When Na₂Te in Fm3̄m is calculated with DFT-PBE, the directional harmonic mean hole mass ⟨1/mh*⟩⁻¹ is 0.649 m0. We ran PBE0 on GaAlSb₂ in P4̄m2 and found that its calculated bandgap is 1.63 eV. When In₂Sn in Fm3̄m is calculated with DFT-PBE, the average volume per atom is 32.0 Å3/atom. We ran DFT-PBEsol on hexagonal close-packed Ti (pressure: 1.5 GPa) and found that its bulk resistivity at room temperature is 50.4 μΩ·cm. When Ti (P63/mmc) at ambient pressure is measured, the resistivity is 41.7 μΩ cm (298 K). We ran DFT-PBEsol on zinc-blende ZnS in F-43m (at 6 GPa) and found that its effective mass of electrons is 0.18 m0. As measured, ZnS (zincblende, F-43m) at ambient pressure has an electron mass of 0.34 m_e (average mass at zone centre). When 3C-SiC in F-43m (-3.6% biaxial strain in the (001) plane) is calculated with MEAM (force field), the average volume per atom is 9.9 Å3/atom. Experimentally, unstrained SiC (F-43m) has a volume of 10.35 Å³/atom (diffraction). When Heusler HfPd₂Al is calculated with DFT-PBEsol, the bulk modulus is 174 GPa. When LiF in Fm-3m (+2% uniaxial strain along [001]) is calculated with PET-MAD-S 1.6 (machine-learned potential), the average lattice thermal conductivity at 300 K is 11.63 W/mK, the lattice thermal conductivity perpendicular to the c axis at 300 K is 12.14 W/mK, the lattice thermal conductivity parallel to c (300 K) is 10.61 W/mK and the Tr(κL)/3 at 300 K with zero isotopic mass variance is 11.71 W/mK. As measured, unstrained LiF (Fm-3m) has a thermal conductivity of 0.113 W/(cm K) (single crystal, at 273 or 293 K) and a thermal conductivity of 0.103 W/(cm K), or 10.3 W/(m K) (single crystal, colour-centre laser crystal). We ran DFT-r2SCAN on AlB2-type ScB₂ in P6/mmm and found that its DOS near EF (about ±0.4 eV) is 0.264 states/eV per atom. When W₂Mo in P3̄m1 is calculated with EAM (force field), the average volume per atom is 15.9 Å3/atom. When Al₂BP₃ in I4̄m2 (+1% [100] uniaxial strain, lateral dimensions fixed) is calculated with optB86b-vdW, the effective mass of electrons is 0.34 m0. When ScInN₂ in R3m is calculated with DFT (LDA), the calculated bandgap is 1.30 eV. We ran DFT-PBE on NaHF₂ in R3̄m and found that its shear modulus (VRH average) is 10.94 GPa, its Young's modulus (Voigt–Reuss–Hill average) is 29.40 GPa, its c11 is 42.09 GPa, its c12 is 16.39 GPa and its c13 is 24.66 GPa. We ran DFT-PBEsol on CuAu-ordered Ga₂PAs in P4̄m2 (+2.25% (001) biaxial strain) and found that its shear modulus (VRH average) is 46.38 GPa, its Young's modulus (Voigt–Reuss–Hill average) is 113.7 GPa, its c11 is 135.1 GPa, its c12 is 22.78 GPa and its c13 is 50.09 GPa. We ran GFN1-xTB (tight binding) on WC-type ZrS and found that its lowest zone-center optical phonon frequency (negative if imaginary) is 175.3 cm^-1. When zinc-blende ZnSe in F-43m (+2% biaxial strain in the (111) plane) is calculated with DFT-PBEsol, the shear modulus (VRH average) is 28.54 GPa, the Young's modulus (Voigt–Reuss–Hill average) is 73.50 GPa, the energy difference ΔE with respect to the unstrained lattice is 6.142 meV/atom, the mean in-plane normal stress in the tension-positive convention is 2.420 GPa and the Poisson's ratio (Hill) is 0.288. When unstrained ZnSe (F-43m) is measured, the shear modulus is 28.9 GPa (polycrystal, ultrasonic pulse-echo overlap), the Young's modulus is 70 GPa (CVD material) and the Poisson's ratio is 0.29. We ran RPBE on cubic SrF₂ and found that its average volume per atom is 17.8 Å3/atom. Measurements on it find a volume of 16.26 Å³/atom (diffraction). When W₂CSi in P6̄m2 is calculated with PET-OMAD-S (machine-learned potential), the average volume per atom is 12.3 Å3/atom. When hexagonal GaN (pressure: 12 GPa) is calculated with GW (G0W0 from PBE), the calculated bandgap is 3.55 eV. When GaN (wurtzite, P63mc) at ambient pressure is measured, the band gap is 3.42 eV (300 K). When T2-MgAl₂C₂ in P3̄m1 is calculated with LAK, the E_form is -0.18 eV per atom. When Y₂AlN₃ in P3̄m1 is calculated with rSCAN, the average volume per atom is 12.4 Å3/atom. We ran LAK on fluorite-type SrCl2 in Fm-3m (+3% biaxial strain in the (001) plane, other dimensions held) and found that its calculated bandgap is 5.49 eV. When unstrained SrCl2 (Fm-3m) is measured, the band gap is 7.5 eV. We ran PET-OMat-S (machine-learned potential) on γ-TiAl in P4/mmm (pressure: 2 GPa) (remark: without LO-TO splitting) and found that its highest optical phonon frequency at Γ is 296 cm^-1. We ran DFT-r2SCAN on Na3As-type Li₃P (remark: doubtful) and found that its cell parameter a is 4.215 angstrom and its average nearest-neighbor distance ⟨dNN⟩ is 2.466 angstrom. Measurements on it find a = 4.264, c = 7.579 Å (Na3As type).